Simulation summary

When a (11-20) slab of wurtzite InSb in P63mc, #186 (t_film = 9.4 Å) is calculated with LDA, the electron affinity is 3.9 eV. Measurements on InSb (cubic, F-43m) find an electron affinity of 4.59 eV.

When Zr4Si5Ge3 in Cm, #8 is calculated with PBEsol, the energy of formation is -0.7 eV/atom.

When FeCoTe2 in P-4m2 is calculated with LDA, the elastic constant C13 is 29.64 GPa, the elastic constant C33 is 65.98 GPa, the elastic constant C44 is 21.86 GPa and the Poisson's ratio (Hill average) is 0.258.

When NaCl-type ThN is calculated with AM05, the computed band gap is 0.0 eV.

When a (100) slab of manganese mercury sulfide Mn2HgS3 in Imm2, #44 (t_film = 8.1 Å) is calculated with PET-OMat-S (machine-learned potential), the surface energy is 0.4 J/m2.

We ran LDA on a neutral zinc vacancy defect (site 1 of 2) in 4H-ZnS (Zn-rich limit, 32-atom supercell) (remark: doubtful: it includes the strain energy of another functional's geometry) and found that its defect formation energy is 4.3 eV.

When a free-standing 2D crystal of Si2AsP in Cm, #8 (1 ML) is calculated with PBE+D4 (remark: doubtful), the electron affinity is 3.9 eV.

When D019 MoCo3 in P63/mmc is calculated with EAM (force field), the volume is 12 Å³/atom. Experimentally, it has a volume of 11.69 Å³/atom (diffraction).

When the hafnium zirconium sulfide Hf3Zr2S10 in C2/m, #12 is calculated with MACE-MPA-0+D3(BJ) (machine-learned potential), the energy of formation is -1.7 eV/atom.

We ran PBE on the zinc gold germanide ZnAuGe2 in Pmn21, #31 and found that its volume is 19 Å³/atom.

We ran SevenNet-0 (machine-learned potential) on lautite (CuAsS) and found that its energy of formation is -0.2 eV/atom. Measurements on it find a formation enthalpy of -64.11 kJ/mol (298 K, EMF with Cu+ solid electrolyte).

When zinc blende CdS in F-43m, #216 is calculated with PBEsol, the volume is 25 Å³/atom. In experiments on it, the volume is 24.81 Å³/atom (diffraction).

We ran AM05 on Pt8GeSi3 in C2/m, #12 and found that its density of states within about 0.4 eV of the Fermi level is 0.265 states/eV per atom.

When rhombohedral CrCl3 in R-3 is calculated with LAK, the net moment is 0.8 μB/atom. Measurements on it find a saturation moment per atom of 0.75 μB (rhombohedral low-temperature phase, in a saturating field, 2 K, magnetization).

When LuNaSSe in I41md, #109 is calculated with MACE-MPA-0 (machine-learned potential), the volume is 23 Å³/atom.

We ran PBE on ScIn2AlO6 in R3 and found that its computed widest gap near the Fermi level is 2.941 eV and its computed gap between filled and empty levels is 2.941 eV.

When a free-standing 2D crystal of ThTe2I2 in C2/m, #12 (layer count 3) is calculated with r2SCAN+D3(BJ), the electron affinity is 4.4 eV.

We ran PBEsol on YVSi2S2 in P4mm and found that its volume is 16 Å³/atom.

When a neutral tellurium-on-selenium antisite in Cd3Zn3TeS2Se3 in P31m, #157 (36 atoms per supercell) is calculated with PBE0, the computed widest gap near the Fermi level is 2.724 eV and the computed gap between filled and empty levels is 2.724 eV.

When a (110) slab of cubic BAs in F-43m, #216 (t_film = 11.8 Å) is calculated with HSE06@PBE, the computed band gap is 0.9 eV. Measurements on BAs (cubic, F-43m) find a band gap of 2.1 eV (single crystal, (110) face, approximate, interior of cleaved surface, p-type, possible tip-induced band bending, scanning tunnelling spectroscopy).

When a (001) slab of GeSnO4 in P21/c, #14 (t_film = 7.7 Å) is calculated with HSE06@PBE, the computed band gap is 2.8 eV.

When the (110) surface of Pb2SSe in P4/mmm (6.0 Å film) is calculated with HSE06@PBE, the electron affinity is 2.8 eV.

We ran PET-OMat-S (machine-learned potential) on the tantalum niobium vanadium nitride TaNb2V3N6 in P-6, #174 and found that its volume is 11 Å³/atom.

We ran GFN1-xTB (tight binding) on a phosphorus dopant on a carbon site (site 3 of 4) in Si2CGe in P3m1, #156 (1/12 substitution) and found that its density of states within about 0.4 eV of the Fermi level is 0.133 states/eV per atom.